In experiments on CaSnO3 (Pnma), the shear modulus is 89.3 GPa (powder, ultrasonic interferometry). cubic perovskite CaSnO3 in Pm-3m was studied in MACE-MPA-0 (machine-learned potential), where its G$_{VRH}$ equals 83.09 GPa, its Hill Young's modulus E$_H$ equals 210.4 GPa, its single-crystal elastic constant C11 equals 288.9 GPa, its single-crystal elastic constant C12 equals 80.49 GPa and its single-crystal elastic constant C44 equals 71.38 GPa. PbCdSn$_2$S$_4$ in C2/m (-0.75% (100) biaxial strain) was studied in PBEsol, where its unit-cell parameter a equals 13.38 angstrom, its unit cell dimension b equals 4.020 angstrom, its c-axis lattice parameter equals 7.021 angstrom, its calculated density equals 6.126 g/cm^3, its average nearest-neighbor distance equals 2.765 angstrom and its shortest Cd–X distance (X in the first shell) equals 2.743 angstrom. Within PBEsol, TaCuAl$_2$ in I4/mmm (keeping the TaTiAl$_2$ lattice) is found to have a minimum optical phonon frequency ω$_{min}$ at the Γ point (imaginary modes negative) of 56.44 cm^-1. CoAs in Pnma (-3% biaxial strain in the (001) plane) was studied in PBE, where its D(E) averaged from about 0.2 eV below to about 0.2 eV above E$_F$ equals 0.571 states/eV per atom, its spin polarization near the Fermi level equals 20.35 %, its largest atomic spin magnetic moment equals 0.302 Bohr magnetons and its average in-plane stress (tensile positive) equals -8.968 GPa. Ni$_2$Cu$_3$ in C2/m (uniaxial strain ∥ [100]: -2%) was studied in MACE-MPA-0 (machine-learned potential), where its volume per atom equals 11.4 Å3/atom. Within PBE, PbRuO$_3$ in R3m is found to have a calculated density of 9.227 g/cm^3, an average nearest-neighbor distance of 2.089 angstrom, a unit-cell parameter a of 5.650 angstrom, a c-axis lattice parameter of 6.958 angstrom and a ⟨d⟩ from the Ru site to its 3 NNs of 1.976 angstrom. Al$_4$P$_2$AsSb in P$\bar{4}$2m (-3.6% [110] uniaxial strain, lateral dimensions fixed) was studied in PBE, where its minimum optical phonon frequency ω$_{min}$ at the Γ point (imaginary modes negative) equals 81.40 cm^-1. Measurements on Ca3PbO (Pm-3m) find a volume of 22.77 Å³/atom (diffraction). Within r²SCAN+rVV10, antiperovskite Ca$_3$PbO is found to have a volume per atom of 22.6 Å3/atom.